First-principles data

At the r²SCAN level, YbAl₂Si₂O₈ in #165 shows an electric field gradient V_zz at Al of -1.00 ×10²¹ V/m², an aluminum electric field gradient (EFG) asymmetry parameter of 0.00, an Al quadrupolar coupling magnitude of 3.55 MHz, a highest Al NQR frequency of 1.06 MHz, an electric field gradient V_zz at Si of -1.18 ×10²¹ V/m² and a silicon electric field gradient (EFG) asymmetry parameter of 0.00. At the r²SCAN level, IrPt2Cu in Cmmm shows a CIELAB lightness L* of 88, an a* value of 1, a CIELAB b* of 5 and a chroma (C*_ab) of 5. At the r²SCAN+SOC level, magnesium oxide (MgO) in #72 shows a spin splitting of the valence band of 0.00 meV, a linear-in-k valence-band spin-splitting parameter of 0.00 eV Å, a spin-orbit-induced spin splitting in the conduction band of 0.00 meV and a linear spin-splitting coefficient of the conduction band of 0.00 eV Å. According to r²SCAN+rVV10 shifted to the HSE06 gap, antimony sulfoiodide (SbSI) in #62 has a refractive index along the a axis at 589 nm of 3.47, a refractive index along the b axis at 589 nm of 3.77 and a refractive index n in the crystallographic c direction at λ = 589 nm of 3.13. As measured, SbSI (phase not stated) has a refractive index of 3.8 (greatest principal value) and a refractive index of 3.2 (single crystal, middle principal value, typical value). According to r²SCAN shifted to the HSE06 gap, Sr₃Pt₂O₆ in #15 has a n(589 nm) at 36° from c of 2.13, a refractive index along the b axis at 589 nm of 2.17 and a refractive index n at 35° from [100] (λ = 589 nm) of 2.32. According to r²SCAN, Y2PtAl3 in R-3m has a DOS(E_F) of 0.53 per eV per atom. According to r²SCAN, La₆PdAu₂C in #14 has an E_form of -0.56 eV per atom. According to r²SCAN+rVV10, Ca₂LaCu₂Ge₂ in #166 (remark: metallic, and in good metals electrons carry most of the heat) has a ratio of bulk modulus to shear modulus of 1.78, a longitudinal wave speed c_L of 3.85 km/s, a transverse elastic wave velocity v_t of 2.18 km/s, an average acoustic velocity of 2.43 km/s, a Debye temperature of 246 K and a κ_L,min of 0.53 W m-1 K-1. According to r²SCAN+rVV10, ordered Mg₀.₇₅Zn₀.₂₅Po in #215 has an E_form of -0.60 eV per atom. At the r²SCAN level, CsSeO₂Cl in #11 shows a theoretical VBM–CBM gap of 2.48 eV. At the r²SCAN level, YPdPtSi₂ in #129 shows a 4d-projected local density of states at the Fermi level per eV per yttrium atom of 0.64, a 4d-projected local density of states at the Fermi level per eV per palladium atom of 0.34, a 5d-projected local density of states at the Fermi level per eV per platinum atom of 0.17 and a 3p-projected local density of states at the Fermi level per eV per silicon atom of 0.35. According to r²SCAN, Sc₄Rh₂AgIn in #166 has a second-order elastic constant C11 of 160 GPa, a second-order elastic constant C12 of 91.4 GPa, a second-order elastic constant C13 of 85.6 GPa, a second-order elastic constant C33 of 161 GPa, a second-order elastic constant C44 of 26.3 GPa and a second-order elastic constant C14 of -4.3 GPa. At the r²SCAN level, Ag₁₃Zn₃ in #38 shows a free-carrier plasma frequency of 7.71 eV, an rms electron group velocity at E_F of 12.0 ×10⁵ m/s, a bulk resistivity × electron mean free path of 10.4 ×10⁻¹⁶ Ω m², an ω_p,min of 7.46 eV, a maximum plasma frequency of 8.15 eV and a resistivity–mean free path product along the best axis of 9.61 ×10⁻¹⁶ Ω m². At the r²SCAN+rVV10 level, C₁₇H₁₅BrO₂ in #4 shows an average net Bader charge per C atom of 0.09 e, an average net Bader charge per H atom of 0.06 e, an average net Bader charge per O atom of -1.18 e and an average net Bader charge per Br atom of -0.10 e. According to r²SCAN+U, CaLaBiFeO6 in Pc has a Fe-site μ_spin magnitude (incl. SOC) of 3.89 μ_B and a net spin moment with SOC of 4.05 μB per formula unit. At the r²SCAN level, Hf₈In in #139 shows a Hf 5d orbital occupancy per atom of 3.0, a barycentre of the filled part of the Hf 5d band referenced to the Fermi energy of -1.57 eV, an In 5s orbital occupancy per atom of 1.1, a barycentre of the filled part of the In 5s band referenced to the Fermi energy of -6.32 eV, an In 5p orbital occupancy per atom of 2.6 and a barycentre of the filled part of the In 5p band referenced to the Fermi energy of -2.48 eV. At the r²SCAN level, LiGaSiO₄ in #33 shows a volume per atom of 11.9 Å3/atom. Measurements on LiGaSiO4 (R3) find a volume of 11.64 Å³/atom (diffraction). At the r²SCAN level, AgZr2(PO4)3 in R-3c shows a shear modulus G of 45.2 GPa, a Young's modulus of 120 GPa, a Poisson's ratio ν of 0.33, a calculated density of 3.68 g/cc, a B of 117 GPa and a Ranganathan–Ostoja-Starzewski anisotropy index of 0.30. At the r²SCAN+rVV10 shifted to the HSE06 gap level, Tl2TcI2Cl4 in C2/m shows a theoretical E_onset − E_g of 0.18 eV, an optical absorption edge at 10 μm⁻¹ (direct transitions only) of 2.46 eV, an optical absorption coefficient for vertical transitions at a wavelength of 589 nm of 0.00 per μm and a limiting efficiency of a 0.5-micrometre-thick solar cell based on the direct absorption spectrum of 15.5 %. At the r²SCAN level, LaRhSi₃ in #107 shows an intensity reflection coefficient at 450 nm of 50 %, an intensity reflection coefficient at 550 nm of 52 %, an intensity reflection coefficient at 633 nm of 55 % and an intensity reflection coefficient at 650 nm of 56 %. At the r²SCAN level, PdRhO₃ in #65 shows a 4d-projected local density of states at the Fermi level per eV per palladium atom of 0.44, a 4d-projected local density of states at the Fermi level per eV per rhodium atom of 0.37 and a 2p-projected local density of states at the Fermi level per eV per oxygen atom of 0.19. According to r²SCAN, Sc2Cu3Au in P4mm has an average net Bader charge per Sc atom of 1.57 e, an average net Bader charge per Cu atom of -0.64 e and an average net Bader charge per Au atom of -1.22 e. According to r²SCAN, AgGa₅S₈ in #111 has an average net Bader charge per Ag atom of 0.45 e, an average net Bader charge per Ga atom of 1.31 e and an average net Bader charge per S atom of -0.88 e. According to r²SCAN+rVV10, HgInCl in I4/mmm has a total DOS at the Fermi energy calculated with SOC of 0.07 per eV per atom. According to r²SCAN+U+rVV10, NiSnF₆·6H₂O in #148 has an E_form of -1.57 eV per atom. According to r²SCAN, Ti₄FeCo in #123 has a DOS(E_F) of 0.94 per eV per atom. According to r²SCAN, Mg8Ni2Rh in C2/m has an Im ε_inter at ħω = 0.5 eV of 101, an Im ε_inter at ħω = 0.75 eV of 62, an Im ε_inter at ħω = 1 eV of 27, an Im ε_inter at ħω = 1.25 eV of 17, an Im ε_inter at ħω = 1.5 eV of 18 and an Im ε_inter at ħω = 2 eV of 17. At the r²SCAN+rVV10 level, Rb4OI2 in I4/mmm shows a Rb 4p orbital occupancy per atom of 6.0, a centre of gravity of the occupied Rb 4p states with respect to the top of the valence band of -11.85 eV, an O 2p orbital occupancy per atom of 5.4, a centre of gravity of the occupied O 2p states with respect to the top of the valence band of -0.54 eV, an I 5p orbital occupancy per atom of 5.7 and a centre of gravity of the occupied I 5p states with respect to the top of the valence band of -3.68 eV. According to r²SCAN, Mo₂Ni₃P in #194 has a shear modulus G of 140 GPa, a Young's modulus of 358 GPa, a Poisson's ratio ν of 0.28, a calculated density of 9.34 g/cc, a B of 272 GPa and a Ranganathan–Ostoja-Starzewski anisotropy index of 0.05. As measured, it has a density of 9.15 g/cm³ (MgZn2 type, X-ray density, X-ray diffraction). At the r²SCAN level, PdGaAl in #107 shows a real dielectric function ε_1(633 nm) of -0.60 and an imaginary dielectric function ε_2(633 nm) of 19. According to r²SCAN, Mg₃TiAu₄ in #47 has a total magnetic moment per atom of 0.00 μB/atom. According to r²SCAN, Rb₃LiTl₂F₉ in #164 has a DOS(E_F) of 0.11 per eV per atom.